Simulation summary

Q: What does r²SCAN+rVV10 give for AgTa₄Te₈ in R3̄m, #166?
A: The Re ε_r at 633 nm wavelength is 2.2 and the imaginary dielectric function ε_2(633 nm) is 6.6.

Q: What does r²SCAN+rVV10 give for Hg(HF)2(AsF6)2 in P-1?
A: The effective hole mass 8° away from the [111] direction is 16 m₀ and the effective hole mass 13° away from the [011̄] direction is 24 m₀.

Task: estimate the r²SCAN+rVV10 result for BiCdInCl₆ in P3̄1c, #163.
Answer: effective mass of holes in the a–b plane 1.5 m₀ and hole effective mass along [001] 0.70 m₀

Q: What does r²SCAN+rVV10 give for Ga3Te3I in Pnma?
A: The bulk modulus B_0 is 18 GPa.

Task: estimate the DFT (r2SCAN) result for La₃PtAu₃ in C2/m, #12.
Answer: volume per atom 26.1 Å3/atom

Q: What does DFT (r2SCAN) give for PuAl₃ in R3̄m, #166?
A: The E_f is -0.38 eV per atom.
As measured, PuAl3 (R-3m) has a formation enthalpy of -180.7 kJ/mol, or -0.4683 eV/atom (9-layer polytype, solution calorimetry).

Q: What does DFT (r2SCAN) give for MgNiPtIn in F4̄3m, #216?
A: The intensity reflection coefficient at 450 nm is 50 %, the intensity reflection coefficient at 550 nm is 54 %, the intensity reflection coefficient at 633 nm is 48 % and the intensity reflection coefficient at 650 nm is 48 %.

Q: What does r²SCAN+U shifted to the HSE06 gap give for Na₂InMoF₈ in Cmmm, #65?
A: The static index of refraction (electronic only) is 1.49, the ion-clamped dielectric constant is 2.21, the real part of the complex refractive index at 589 nm is 1.50, the static electronic birefringence is 0.048, the Δn(589 nm) is 0.051 and the Abbe no. is 56.

Q: What does DFT (r2SCAN) give for ScZr₉O₂₀ in P1, #1?
A: The Sc 3d partial density of states at the Fermi level per eV per Sc atom is 0.027, the Zr 4d partial density of states at the Fermi level per eV per Zr atom is 0.027 and the O 2p partial density of states at the Fermi level per eV per O atom is 0.34.

Task: estimate the DFT (r2SCAN) result for Y₂AgGe in Amm2, #38.
Answer: ⟨q_Bader⟩(Y) 1.67 e, ⟨q_Bader⟩(Ag) -1.55 e and ⟨q_Bader⟩(Ge) -1.78 e

Task: estimate the DFT (r2SCAN) result for UNCl (uranium nitride chloride) in P4/nmm, #129.
Answer: V_zz(N) 0.39 ×10²¹ V/m², EFG asymmetry parameter η at the N site 0.19, absolute value of the nuclear quadrupole coupling constant of nitrogen 0.191 MHz, highest NQR transition frequency for N 0.153 MHz, V_zz(Cl) -1.03 ×10²¹ V/m² and EFG asymmetry parameter η at the Cl site 0.01

Task: estimate the DFT (r2SCAN) result for MgZr₄Cu in P4/mmm, #123.
Answer: absolute value of the nuclear quadrupole coupling constant of copper 17.9 MHz and highest NQR transition frequency for Cu 8.96 MHz

Task: estimate the DFT (r2SCAN) result for Y₃Pd₄Ge₄ in Immm, #71.
Answer: intensity reflection coefficient at 450 nm 46 %, intensity reflection coefficient at 550 nm 46 %, intensity reflection coefficient at 633 nm 46 % and intensity reflection coefficient at 650 nm 46 %

Task: estimate the DFT (r2SCAN) result for Co₃Si₄ in Pnma, #62.
Answer: Co 3d partial density of states at the Fermi level per eV per Co atom 0.19 and Si 3p partial density of states at the Fermi level per eV per Si atom 0.075

Task: estimate the DFT (r2SCAN) result for Cs₃AmF₇ in Cm, #8.
Answer: computed smallest direct gap 1.30 eV and computed band gap with SOC 1.07 eV

Task: estimate the DFT (r2SCAN) result for Ca₄ZrPd₅ in P4/mmm, #123.
Answer: Ca 3d partial density of states at the Fermi level per eV per Ca atom 0.27, Zr 4d partial density of states at the Fermi level per eV per Zr atom 0.98 and Pd 4d partial density of states at the Fermi level per eV per Pd atom 0.15